Br1 C3 N1 (P2_1/m, #11), at 1 GPa; PBEsol+D3; calculated lowest direct band-gap energy E_dir 2.589 eV
RuIn3 intermetallic (P4_2/mnm, #136), uniaxial strain ∥ [110]: +0.8%; rMS-RPBEl; E_strained − E_unstrained 0.381 meV per atom; uniaxial stress (+ tensile, − compressive) 1.038 GPa
Zr6Cr3CuIr2 intermetallic (Cmmm, #65); r²SCAN (remark: without LO-TO splitting); top zone-centre optical mode 227 1/cm
lanthanum yttrium oxide La2YO3 (P-3m1, #164), biaxial ε∥ = -2.4%, (0001) plane; HSE (remark: without LO-TO splitting); top zone-centre optical mode 407 1/cm
copper tin gallium oxide CuSn2GaO4 (C2/m, #12), uniaxial strain ∥ [001]: +2%; GGA-PBEsol (remark: without LO-TO splitting); top zone-centre optical mode 632 1/cm
calcium gold phosphide CaAuP (P6_3/mmc, #194); GGA-PBEsol; ρ 7.318 g/cm³; avg. NN distance rNN 2.672 Å; cell parameter a 4.230 Å; lattice constant c 7.849 Å; average distance from the P site to its 3 nearest neighbors 2.442 Å [measured: a = 4.245, c = 7.87 Å (diffraction)]
Sr3InO (Pm-3m); BEEF-vdW (remark: without LO-TO splitting); top zone-centre optical mode 216 1/cm
ordered Y2Hf0.5Zr0.5N3 (C2/m, #12); r²SCAN (remark: without LO-TO splitting); top zone-centre optical mode 575 1/cm
Al4P3As (P-4m2); r²SCAN (remark: without LO-TO splitting); top zone-centre optical mode 470 1/cm
sodium thallium indium bromide Na2TlInBr4 (P2/m, #10); r²SCAN; calculated lowest direct band-gap energy E_dir 3.082 eV
Be1 Cd3 S1 Te3 (R3m, #160); PET-OMat-S (machine-learned potential); polycrystalline shear modulus in the Voigt-Reuss-Hill approximation 17.30 GPa; Young's modulus (Voigt–Reuss–Hill average) 45.62 GPa; second-order elastic constant C11 64.31 GPa; second-order elastic constant C12 28.00 GPa; second-order elastic constant C13 27.67 GPa; second-order elastic constant C33 85.01 GPa
Li1 Sb1 Se2 (R-3m, #166); PET-OMat-S (machine-learned potential); incompressibility 39 GPa
strontium silver silicide SrAgSi3 (Fmm2, #42); HSE; calculated VBM–CBM gap 0.00 eV
barium indium oxide BaIn2O4 (P6_322, #182); GGA-PBEsol; ⟨ε∞⟩ 4.221; long-wavelength index of refraction (isotropic average) 2.054
monoclinic HfO2 (P21/c), at 4 GPa; r²SCAN; ΘD (elastic) 483.0 K [measured: HfO2 (P21/c) at ambient pressure: Debye temperature = 484 K (polycrystal, from elastic constants, from sonic-resonance elastic moduli)]
Ta2AgGa5 (P4/mmm), on the lattice of Ta2AgAl5; r²SCAN+rVV10+SOC; D(E) averaged from about 0.2 eV below to about 0.2 eV above EF 0.438 states/eV per atom
As1 Cu1 Ga2 S1 Se1 (C222_1, #20); HISS; directionally averaged hole effective mass (harmonic mean) 0.304 mₑ; mixing enthalpy with respect to I-4m2 CuGa2AsSe2 and I-4m2 CuGa2AsS2 -0.041 meV per atom
niobium molybdenum nitride Nb4MoN5 (Amm2, #38); r²SCAN; ΔHf -1.16 eV/atom
RbCsNa2SeS (Imm2); r²SCAN+SOC; calculated lowest direct band-gap energy E_dir 2.756 eV
scandium zirconium nitride ScZrN (P-6m2, #187), +1.5% equibiaxial strain in (11-20), other strain components zero; HSEsol; D(E) averaged from about 0.2 eV below to about 0.2 eV above EF 0.223 states/eV per atom; E_strained − E_unstrained 6.711 meV per atom; mean biaxial stress (tension positive) 4.529 GPa
Cs2 H5 K1 O1 Zr1 (I4mm, #107), uniaxial strain ∥ [100]: +0.5%; DD-RSH-CAM+SOC; calculated VBM–CBM gap 4.73 eV
titanium carbide Ti3C2 (R3m, #160); v2-sregTM; calculated VBM–CBM gap 0.00 eV
barium strontium oxide Ba2SrO3 (P-3m1, #164); r²SCAN; ΘD (elastic) 334.7 K
Cl2 I2 K2 Mg1 (I4/mmm, #139); r²SCAN+D4; ΔHf -2.00 eV/atom